Computed values

B2 TiRu(110) (Pm-3m, #221), film 10.9 angstroms in thickness by PET-OMAD-S (machine-learned potential) -> surface energy σ 2.62 J m⁻²
Sn2PtS3Se3, neutral S antisite on the Sn site (S_Sn) (next to 3 S and 3 Se) in a sheet, pure-element reservoirs, 27-atom supercell by r2SCAN+SOC (remark: doubtful: it includes the strain energy of another functional's geometry) -> E_form 2.89 eV
L10 NiFe (P4/mmm) by PBEsol -> density of states within about 0.2 eV of the Fermi energy 0.626 states/eV per atom, avg. Fermi velocity v_F 4.536 10⁵ m/s, spin polarization near the Fermi level -27.58 %, largest atomic spin magnetic moment 2.530 μB [experiment: NiFe (alloy, Fm-3m): ordered moment = 2.6 μB (for Fe, neutron diffuse scattering)]
Heusler LiPd2Ge (Fm-3m) by PBEsol -> density of states within about 0.2 eV of the Fermi energy 0.445 states/eV per atom, avg. Fermi velocity v_F 7.159 10⁵ m/s
PbSnSSe(11-20) (R3m, #160), film 6.4 angstroms in thickness by HSE06@PBE -> calculated electronic band gap 0.83 eV
BiSb5As6 (Cm, #8) by SevenNet-l3i5 (machine-learned potential) -> formation energy from the elements 0.04 eV atom⁻¹
Ti2TaNbAl12 (Pmmm, #47), neutral Ti vacancy (V_Ti), cell size N_atoms = 32 by LDA -> density of states within about 0.4 eV of the Fermi energy 0.335 states/eV per atom
NaMnO2 (P2/c, #13), neutral Mn vacancy (V_Mn), cell size N_atoms = 32 by r²SCAN -> M_tot per cell 1 μB, largest atomic spin magnetic moment 3.199 μB
Al2PO5 (P-1, #2) by PBEsol -> volume per atom 9.8 Å³/atom
orthorhombic PtSi (Pnma), (010) surface, 7.2 Å film by revPBE -> E_vac − E_F 4.76 eV [experiment: PtSi (Pnma): work function = 5.4 eV (approximate mid-value of reported values)]
beta-Si3N4, neutral N vacancy (V_N) (site 1 of 2), cell size N_atoms = 42 by PBEsol -> M_tot per cell 0.999 μB, largest atomic spin magnetic moment 0.102 μB
alpha-SnO (P4/nmm), sheet, 2 layers by r2SCAN+rVV10 -> ionization energy 4.71 eV [experiment: SnO (P4/nmm): ionisation energy = 4.65 eV (film, p-type, measured in air, photoelectron spectroscopy in air)]
Sb2SeSTe (P2/m, #10) by PBE+D3(BJ) -> effective mass of electrons 0.12 m0
HfTiO4 (Pmn21, #31), neutral Hf vacancy (V_Hf), cell size N_atoms = 24 by r²SCAN -> M_tot per cell 4 μB, largest atomic spin magnetic moment 0.653 μB
C54 TiSi2(001), film 17.0 angstroms in thickness by r²SCAN -> surface energy σ 2.02 J m⁻²
Zn2SeTe(11-20) (P3m1, #156), film 4.2 angstroms in thickness by HSE06@PBE -> calculated direct gap E_g,dir 3.597 eV [experiment: bulk ZnSe0.5Te0.5 (alloy, F-43m): band gap = 2.3 eV]
SiSSe, atomically thin sheet by PBE+D3(BJ) (remark: doubtful) -> ionization energy 5.82 eV
GaNbO4 (I-4m2, #119) by HSE06@PBE -> calculated electronic band gap 3.77 eV
GeSb2Se2Te2 (R3m, #160) by HSEsol -> calculated direct gap E_g,dir 0.621 eV
MoNbS2Se2 (P3m1), neutral S vacancy (next to 3 Mo), 24-atom cell, from the pure elements by LDA (remark: doubtful: it includes the strain energy of another functional's geometry) -> E_form 4.12 eV
In2GaAs3 (I-4m2, #119), neutral As vacancy (V_As) (next to 4 In), pure-element reservoirs, 30-atom supercell by PBEsol -> E_form 2.13 eV
InPbTe2 (R-3m, #166), substitutional Cl impurity at the Te site (Cl_Te), 12.5% Cl-doped by RPBE -> density of states within about 0.4 eV of the Fermi energy 0.430 states/eV per atom
TaSnS2Se2 (Pm, #6), substitutional As impurity at the S site (As_S) (next to 2 Sn and 1 Ta), substituted fraction x = 1/8 by r2SCAN+D3(BJ) (remark: doubtful: it includes the strain energy of another functional's geometry) -> energy of substitution 1.53 eV
AlBN2 (R3m, #160), neutral N vacancy (V_N) (next to 1 B), pure-element reservoirs, 28-atom supercell by PBEsol -> E_form 4.22 eV